DFT results

Within r²SCAN, Ti₂VSi₃ (Amm2) (+0.8% biaxial strain in the (100) plane) is found to have a volume of 14.0 Å³ per atom. CuZr₂Sb₃ (P-4m2) was studied in HSE06, where its volume equals 21.9 Å³ per atom. As measured, CuZr2Sb3 (P-4m2) has a volume of 22.51 Å³/atom (diffraction). Within N12, Hf₂Zr₄TiVN₄ (Imm2) is found to have a volume of 14.3 Å³ per atom. Within PBEsol, Ru2Co (P63/mmc) is found to have a volume of 12.4 Å³ per atom. Within LDA, zirconium(IV) selenide (P6₃mc) is found to have a volume of 24.3 Å³ per atom. Nb2SeS3 (P-3m1) was studied in r²SCAN+rVV10, where its volume equals 20.2 Å³ per atom. NbSe₃S₈ (C2) was studied in rVV10, where its volume equals 22.9 Å³ per atom. Within r²SCAN, Sn₂Cu (I4/mcm) is found to have a volume of 20.8 Å³ per atom. Li₂LaAlO₄ (I-42m) was studied in HSE06, where its volume equals 11.2 Å³ per atom. Within PET-MAD-S 1.6 (machine-learned potential), tungsten digermanide (I4/mmm) (+0.5% uniaxial strain along [110]) is found to have a volume of 15.1 Å³ per atom. Hf₂GaN (P6₃/mmc) was studied in r²SCAN, where its volume equals 15.4 Å³ per atom. Mn3PtN (P-4m2) was studied in r²SCAN, where its volume equals 12.5 Å³ per atom. Experiment gives Mn3PtN (Pm-3m) a volume of 12.53 Å³/atom (diffraction).